{"compound": "anti-ThCr2Si2-type Er2BiO2", "space_group": "I4/mmm", "system": "(105) surface", "method": "r2SCAN", "surface formation energy [J m⁻²]": 1.09}
{"compound": "(021) Rb2BaO2 surface", "space_group": "Pbcn", "method": "r2SCAN", "surface formation energy [J m⁻²]": 0.33}
{"compound": "Ti8C3N4", "space_group": "C2/m", "method": "phonons alone in r²SCAN, at 300 K", "electronic mean free path ℓ at T = 300 K from r²SCAN, with any spin–orbit coupling correction included [nm]": 8.6, "r2SCAN electron-phonon resistivity at 300 K, SOC-corrected where applicable [μΩ-cm]": 22.05}
{"compound": "Hf4N5", "space_group": "I4/m", "method": "r2SCAN", "bulk modulus B0 [GPa]": 228}
{"compound": "Cu3ZnV4O14", "space_group": "P1", "method": "r²SCAN+U", "remark": "the magnetic order is undecided", "net spin moment [μB per atom]": 0.05}
{"compound": "Zn2TiON2", "space_group": "Cmc21", "method": "HSE06", "p-type Fermi surface complexity factor calculated with the HSE06 hybrid functional": 2.0, "smallest eigenvalue of the HSE06 hole effective mass tensor [m₀]": 0.87, "HSE06-calculated hole mass mh along the highest-mass direction [m₀]": 6.61, "minimum vertical separation between the two highest valence bands near the VBM (HSE06) [eV]": 0.25, "assured valence-band Fermi surface complexity factor Nv*K* from HSE06": 2.0, "assured DOS mass md* for holes from HSE06 [m₀]": 2.43}
{"compound": "hexagonal Fe3Sn", "method": "r²SCAN+rVV10", "net spin moment [μB per atom]": 1.98, "experiment": "net moment 1.7 μB/atom (at 2 K, by SQUID magnetometry, on a single crystal)"}
{"compound": "Na2Se2", "space_group": "P63/mmc", "method": "r2SCAN", "crystal density [g cm⁻³]": 3.37, "ΔE vs. competing phases [meV/atom]": -16, "atomisation energy per atom [eV/atom]": 2.81, "experiment": "density 3.35 g/cm³ (Li2O2 type)"}